Simulation summary

Within DFT (r2SCAN), HfHg3Se2Br6 (space group #14) is found to have a theoretical direct gap Eg,dir of 2.486 eV.
K2SrPbI6 (space group Fm-3m) (on the lattice of K2CaPbI6) was studied in DFT (r2SCAN), where its theoretical direct gap Eg,dir equals 3.612 eV.
Within hybrid DFT (HSE06), BAl6P2As5 (space group #44) ((001) in-plane biaxial strain of +0.5%) is found to have a theoretical direct gap Eg,dir of 1.438 eV.
C10H2Cl2O2S2 (space group P21/c) (at 2 GPa) was studied in HSE06+D3(BJ), where its theoretical direct gap Eg,dir equals 1.240 eV.
MgCdHg2Se4 (space group Pmm2) was studied in DFT-PBEsol (remark: doubtful: the gap is so narrow that the bands may be crossed or inverted), where its theoretical direct gap Eg,dir equals 0.130 eV.
ZnSnO3 (space group I4/mcm) was studied in M06-2X, where its theoretical direct gap Eg,dir equals 5.506 eV. When ZnSnO3 (R-3) is measured, the band gap is 3.7 eV (powder, optical absorption).
Ga2SeS (space group #8) (uniaxially strained by -3% along [100]) was studied in HSE06+D3, where its theoretical direct gap Eg,dir equals 2.611 eV, its strain energy equals 4.965 meV atom⁻¹ and its uniaxial stress (+ tensile, − compressive) equals -2.096 GPa.
Within DFT (LDA), a 2D slab of SnS2 (biaxial strain ε∥ = -1.2%) is found to have a theoretical direct gap Eg,dir of 1.762 eV.
Within DSH, ZnMgSrF6 (space group #149) ((0001) in-plane biaxial strain of +0.5%) is found to have a theoretical direct gap Eg,dir of 11.93 eV.
Ba3SiI2 (space group #71) was studied in hybrid DFT (HSE06) (remark: doubtful), where its theoretical direct gap Eg,dir equals 0.281 eV.
CuBaPS4 (space group #82) was studied in hybrid DFT (HSE06), where its theoretical direct gap Eg,dir equals 3.483 eV.
Al4In3As4Sb3 (space group #160) was studied in DFT (r2SCAN) (remark: doubtful: the gap is so narrow that the bands may be crossed or inverted), where its theoretical direct gap Eg,dir equals 0.027 eV.
Within HSEsol, W2HfSe8 (space group #164) is found to have a theoretical direct gap Eg,dir of 0.859 eV and a hole effective mass (harmonic mean over directions) of 0.477 m_e.
GaIn5P4Sb2 (space group #8) ((001) in-plane biaxial strain of -1.6%) was studied in hybrid DFT (HSE06), where its theoretical direct gap Eg,dir equals 0.469 eV.
orthorhombic ZnSiN2 (under +3.6% shear between [100] and [010]) was studied in DD-RSH-CAM, where its theoretical direct gap Eg,dir equals 5.788 eV and its median of the optical transition energies equals 11.37 eV.
CO2-III (space group Cmce) (at 4 GPa) was studied in rev-vdW-DF2, where its theoretical direct gap Eg,dir equals 7.182 eV.
TiHfCa2O6 (space group #87) was studied in GW (G0W0 from r2SCAN), where its theoretical direct gap Eg,dir equals 4.914 eV.
C8H4N2S2 (space group #14) was studied in GW (G0W0 from r2SCAN), where its theoretical direct gap Eg,dir equals 5.090 eV.
Within PBEsol+D3(BJ), CdZnMg4O6 (space group #5) (uniaxially strained by +2% along [010], zero transverse strain) is found to have a theoretical direct gap Eg,dir of 2.235 eV.
HgCdBeSe3 (space group #8) was studied in hybrid DFT (HSE06), where its theoretical direct gap Eg,dir equals 1.505 eV, its modulus of rigidity (Hill average) equals 23.75 GPa, its polycrystalline Young's modulus (Hill) equals 62.66 GPa, its Poisson's ratio (Hill) equals 0.319, its polycrystalline longitudinal elastic wave velocity vl equals 3.762 km s⁻¹ and its polycrystalline transverse sound velocity equals 1.940 km s⁻¹.
H6SeSBr2 (space group R3m) was studied in HSE06+D3, where its theoretical direct gap Eg,dir equals 5.564 eV.
Within hybrid DFT (HSE06), Cd3S2Se (space group #186) is found to have a theoretical direct gap Eg,dir of 1.783 eV.
Within WC, PdSrP6 (space group #12) is found to have a theoretical direct gap Eg,dir of 0.392 eV.
Mg2Hg3S4Se (space group I-4m2) was studied in hybrid DFT (HSE06), where its theoretical direct gap Eg,dir equals 1.465 eV.
La3Ag3Sb4 (space group I-43d) was studied in DFT-PBEsol, where its theoretical direct gap Eg,dir equals 0.633 eV.
AgLi2AsSeS3 (space group #8) was studied in WC, where its theoretical direct gap Eg,dir equals 1.326 eV.
Within HSE06+D3, C6H8O5 (space group #13) (pressure: 1 GPa) is found to have a theoretical direct gap Eg,dir of 4.295 eV.
Within PBE0, Li2MgSiTe4 (space group #121) is found to have a theoretical direct gap Eg,dir of 2.986 eV.
Within mBJ, Ta2MgBa3O9 (space group #164) is found to have a theoretical direct gap Eg,dir of 4.804 eV.
Within mBEEF, Al2Ga2BAs5 (space group #160) is found to have a theoretical direct gap Eg,dir of 0.518 eV.
Within hybrid DFT (HSE06), CdZn2Se2Te (space group P3m1) (on the lattice of MgZn2Se2Te) is found to have a theoretical direct gap Eg,dir of 0.810 eV and a hole effective mass (harmonic mean over directions) of 0.344 m_e.
CaWO4 (space group I41/a) was studied in DFT (r2SCAN), where its theoretical direct gap Eg,dir equals 4.489 eV.